When GeBiSb3Te7 (space group P3m1) (-1.2% biaxial strain in the (0001) plane) is calculated with rev-vdW-DF2, the energy difference ΔE with respect to the unstrained lattice is 1.959 meV/atom and the direction-averaged in-plane stress σip (positive for tension) is -0.838 GPa.

When monoclinic LaLuSc2O6 (lanthanum lutetium scandium oxide) (space group Pm) is calculated with r2SCAN, the E_form is -3.7 eV per atom.

We ran PET-OMAD-S (machine-learned potential) on cubic K2O6PTa (space group Fm-3m) and found that its longitudinal wave speed cL in a polycrystal is 8.269 km/s, its polycrystalline transverse sound velocity is 5.019 km/s and its Debye temperature derived from elastic moduli is 754.6 K.

We ran MACE-MPA-0 (machine-learned potential) on orthorhombic Ni5AgSn2 intermetallic (space group Amm2) (pressurized to 5 GPa) and found that its volume per atom is 13 Å³/atom.

When SnSiGe8C2 (space group Cm) (-1.6% biaxial strain in the (010) plane) is calculated with PBEsol, the computed band-gap energy is 0.0 eV.

When BaSrTiSnO6 (space group Pmmm) is calculated with PW91, the volume per atom is 13 Å³/atom.

When tellurium-I ([1-100] axis strained uniaxially by +3%) is calculated with PBE+D3, the energy difference ΔE with respect to the unstrained lattice is 2.069 meV/atom and the uniaxial stress (+ tensile, − compressive) is 0.770 GPa.

When cubic NiPt2 intermetallic (space group Fm-3m) is calculated with r2SCAN (remark: doubtful), the volume per atom is 16 Å³/atom.

When tetragonal LaInSb (lanthanum indium antimonide) (space group I4_1md) is calculated with AM05, the computed band-gap energy is 0.0 eV.

We ran PBEsol on tetragonal ordered Sc0.5In0.25Al0.25N (space group I-4m2) (+1.6% biaxial (100) strain at constant perpendicular cell length) and found that its lowest zone-center optical phonon frequency (negative if imaginary) is -176.2 cm^-1, its mean clamped-ion dielectric constant is 8.782 and its polarization-averaged long-wavelength refractive index is 2.963.

We ran GW (G0W0 from PBE) on rhombohedral cesium germanium iodide and found that its computed minimum direct band gap is 0.797 eV. In the lab, it shows a band gap of 1.63 eV.

We ran PET-OMat-S (machine-learned potential) on rhombohedral IrNiSi4 (iridium nickel silicide) (space group R-3m) and found that its volume per atom is 15 Å³/atom.

When cubic Al3Fe intermetallic (space group Pm-3m) (ε_biax = -2.4% in the (110) plane) is calculated with PET-OMAD-S (machine-learned potential), the energy difference ΔE with respect to the unstrained lattice is 12.35 meV/atom and the direction-averaged in-plane stress σip (positive for tension) is -6.256 GPa.

When tetragonal ordered Sr0.5Ca0.5TiO3 (space group P4/mmm) is calculated with PBE, the E_form is -3.1 eV per atom.

When orthorhombic BaCaIP (space group Pmm2) is calculated with r2SCAN, the electron effective mass m* is 0.40 m0.

We ran PBEsol on a 2D form of BiSbTe3 and found that its VBM depth below vacuum is 5.1 eV.

When tetragonal GeHf2O6Pb (space group P4/mmm) is calculated with PBE+U (remark: doubtful), the electron effective mass m* is 0.29 m0.

When hexagonal ordered InGa0.5Al0.5O3 (space group P-6m2) is calculated with LDA, the volume per atom is 11 Å³/atom.

When L10 NiFe (space group P4/mmm) (+1% uniaxial strain along [100]) is calculated with PBE, the volume per atom is 11 Å³/atom. In the lab, unstrained NiFe (P4/mmm) shows a volume of 11.49 Å³/atom (diffraction).

We ran PBE on wurtzite silicon carbide (ε_biax = +2% in the (0001) plane) and found that its computed band-gap energy is 2.5 eV. As measured, unstrained SiC (2H, P63mc) has a band gap of 3.2 eV.

When wurtzite GaN (space group P63mc) (-1.2% uniaxial strain along [1-100]) is calculated with PBEsol, the computed band-gap energy is 1.9 eV. Experimentally, unstrained GaN (wurtzite, P63mc) has a band gap of 3.5 eV.

We ran PBE+U on orthorhombic LiFeSnO4 (lithium iron tin oxide) (space group Imma) and found that its highest spin magnetic moment among all atomic sites is 4.300 μ_B.

We ran LDA (VWN) on trigonal ordered SnS1.5Se0.5 (space group P3m1) and found that its computed band-gap energy is 0.5 eV.

When monoclinic Ti3Mo3C5 (titanium molybdenum carbide) (space group Cm) is calculated with PET-OMAD-S (machine-learned potential), the bulk modulus K is 222 GPa.

We ran SCAN on Mn2SeTe (space group P-6m2) and found that its total magnetic moment per atom is 0.0 μB/atom.

When B2 RuZr is calculated with WC, the volume per atom is 17 Å³/atom. Experiment gives RuZr (Pm-3m) a volume of 17.21 Å³/atom (diffraction).

We ran BLYP+D3 on MgHg5S6 (space group P3m1) (remark: doubtful: the gap is so narrow that the bands may be crossed or inverted) and found that its computed minimum direct band gap is 0.057 eV.

When Cs2HfCl6 (space group Fm-3m) is calculated with PBEsol (remark: doubtful), the direction-averaged hole mass mh (harmonic mean) is 1.855 m0.

When a 2D form of CdMoO6Te is calculated with HSE06@PBE, the computed band-gap energy is 4.6 eV.

We ran GFN1-xTB (tight binding) on trigonal C6Si5Sn (space group P3m1) and found that its elastic stiffness constant C13 is 82.41 GPa, its elastic stiffness constant C33 is 425.4 GPa and its elastic stiffness constant C44 is 96.85 GPa.

We ran PBEsol on rhombohedral MgInAlO4 (magnesium indium aluminum oxide) (space group R3m) (pressurized to 4 GPa) and found that its lattice parameter a is 3.257 Å, its c is 24.96 Å, its density ρ is 5.000 g/cc, its average nearest-neighbor distance is 1.929 Å, its min. O–1NN distance is 1.848 Å and its longest O–neighbour distance in the first coordination sphere is 2.159 Å.

We ran LDA on tetragonal CGeSi2 (space group P-4m2) (ε_biax = -2% in the (001) plane) and found that its volume per atom is 14 Å³/atom.